crystal	space group	theory	result	experiment
CaCu2O3	Cmmm	r²SCAN+U	largest local moment 0.59 μB; saturation magnetization 0.00 T; energy gain of the FM state over the most stable alternative spin configuration -167.1 meV per magnetic atom	CaCu2O3 (orthorhombic pseudo-ladder, Pmmn): ordered moment = 0.2 μB (single crystal, for Cu, neutron diffraction)
ThMnB4	Pbam	r2SCAN meta-GGA	largest local moment 2.65 μB; saturation magnetization 0.00 T; absolute value of the spin polarization at E_F 0.00 %; energy gain of the FM state over the most stable alternative spin configuration -25 meV per magnetic atom	-
Sr3Ru2Sb4O18	P-31m, No. 162	r2SCAN meta-GGA	largest local moment 1.41 μB; saturation magnetization 0.00 T; energy gain of the FM state over the most stable alternative spin configuration -234 meV per magnetic atom	-
Mg2CrNb2O8	P-1, No. 2	r²SCAN+U	largest local moment 3.02 μB; saturation magnetization 0.00 T; energy gain of the FM state over the most stable alternative spin configuration -21.8 meV per magnetic atom	-